| Formula | Space group | Functional | Mean atomic volume [A^3/atom] | observed |
|---|---|---|---|---|
| tetragonal CoGa$_3$ | P4$_2$/mnm | GGA-PBEsol | 15.3 | volume = 15.33 Å³/atom (diffraction) |
| tetragonal In$_2$AlAs$_3$ | I-4m2 | r²SCAN | 26.5 | - |
| monoclinic Bi$_2$Sb$_2$SeTe$_5$ | Cm | PBE+D3(BJ) | 31.6 | - |
| trigonal In$_9$AlGa$_2$Te$_3$Se$_9$ | P31m | PBE+D3(BJ) | 29.8 | - |
| monoclinic ZnCd$_3$Se$_2$S$_2$ | Pm | Stillinger-Weber (force field) | 24.9 | - |
| fcc Li | - | GGA-PBE | 19.7 | volume = 21.35 Å³/atom (diffraction) |
| rhombohedral Hf$_3$Se$_5$Te | R3 | PBE+D3(BJ) | 25.2 | - |
| orthorhombic Au$_2$PbP$_2$ | Cmcm | PET-MAD-S 1.6 (machine-learned potential) | 21.2 | volume = 20.64 Å³/atom (diffraction) |
| tetragonal Cd$_2$TeS | P4/mmm | PET-OMat-S (machine-learned potential) | 25.1 | - |
| cubic GaN | - | r2SCAN+D4 | 11.3 | GaN (P63mc): volume = 11.52 Å³/atom (diffraction) |
| tetragonal InGaBi$_2$ | P-4m2 | PET-OMat-S (machine-learned potential) | 29.1 | - |
| trigonal InGaAlN$_3$ | P3m1 | PET-OMat-S (machine-learned potential) | 12.8 | - |